First-principles data

Cd$_2$Zn$_3$Se$_3$Te$_2$ in R3m, #160, external pressure of 2 GPa by r2SCANh → theoretical band-gap energy 0.96 eV
Ag$_2$SiSe$_3$ in Cmc2$_1$, #36 by EV93 → electron band mass 0.18 m_0
ordered HfS$_{0.5}$Se$_{1.5}$ in Pm, #6 by LC-ωPBE → theoretical band-gap energy 5.66 eV [experimental value: HfS0.5Se1.5 (alloy, P-3m1): band gap = 1.35 eV (300 K, optical absorption edge)]
AlSiTe$_3$ in C2/m, #12 by r2SCAN+D3(BJ) → theoretical minimum direct energy gap 1.505 eV
BeCu$_2$GeS$_4$ in I-4, #82, (001)-plane biaxial strain: -1.5% by MGGAC → median photon energy hν for optical transitions 6.392 eV
Rb$_4$BeAsP in R3m, #160, at the lattice parameters of Cs$_4$BeAsP by rSCAN → theoretical band-gap energy 0.82 eV
CaMnCl₆ in #148 by DFT (LDA) → magnetic moment per atom 0.38 μB per atom
KHBr$_2$ in I4/mcm, #140 by DFT (PBEsol) → lowest zone-centre optic mode frequency (negative when imaginary) 37.42 cm^-1, mean electronic dielectric constant ε$_∞$ 2.991, n$_{avg}$ (long-wavelength limit, mean over directions) 1.730, birefringence Δn (n$_e$ − n$_o$) -0.205
Ni2Pd8Ga in C2/m, spins ferromagnetic by DFT (PBEsol) → D(E) averaged from about 0.4 eV below to about 0.4 eV above E$_F$ 1.249 states/eV per atom, spin polarization near E$_F$ -33.60 %, largest atomic spin magnetic moment 0.783 μ_B
L12-ordered CoPt$_3$, biaxially strained by +2% in the (110) plane, cell otherwise fixed by DFT (r2SCAN) (remark: doubtful: the run may have ended in a false, metastable or unconverged electronic or spin state) → D(E) averaged from about 0.2 eV below to about 0.2 eV above E$_F$ 1.305 states/eV per atom, mean Fermi velocity ⟨v$_F$⟩ 2.976 10⁵ m/s, spin polarization near E$_F$ -49.29 %, largest atomic spin magnetic moment 2.314 μ_B, elastic strain energy 8.970 meV per atom [experimental value: unstrained CoPt3 (L1_2 ordered, Pm-3m): ordered moment = 1.64 μB (for Co, bulk, chemically ordered, polarized neutron scattering)]
Zr-Nb-Fe compound Zr$_2$NbFe$_2$ in Immm, #71 by BEEF-vdW → formation enthalpy -0.13 eV per atom
Mn-Fe-Pt-Ni compound MnFe$_3$Pt$_3$Ni in Pmm2, #25 by v2-sregTM → D(E) averaged from about 0.2 eV below to about 0.2 eV above E$_F$ 0.619 states/eV per atom, spin polarization near E$_F$ -34.15 %, largest atomic spin magnetic moment 3.480 μ_B
copper aluminum fluoride CuAlF$_5$ in Immm, #71 by rSCAN → largest atomic spin magnetic moment 0.821 μ_B
La$_2$Ru$_4$GeSb$_3$ in P-4m2, #115 by DFT (r2SCAN) → mass per unit volume 8.873 g/cm³, mean nearest-neighbor separation 2.746 Å, lattice parameter along the a axis 4.511 Å, c lattice constant 10.30 Å, d$_{avg}$ (Ru site to first-shell neighbours) 2.594 Å
AgGe2As3 in Imm2 by PET-OMat-S (machine-learned potential) → Hill shear modulus 21.61 GPa, Hill Young's modulus E$_H$ 57.20 GPa, ν$_H$ 0.324, polycrystalline P-wave velocity 3.957 km s⁻¹, polycrystalline shear wave velocity 2.021 km s⁻¹, θ$_D$^el 230.5 K
titanium aluminum lead carbide Ti$_4$AlPbC$_2$ in P-6m2, #187 by DFT (r2SCAN) → mass per unit volume 6.338 g/cm³, mean nearest-neighbor separation 2.333 Å, lattice parameter along the a axis 3.140 Å, c lattice constant 13.80 Å, ⟨d$_{NN}$⟩ (Pb site, 12-fold coordination) 3.082 Å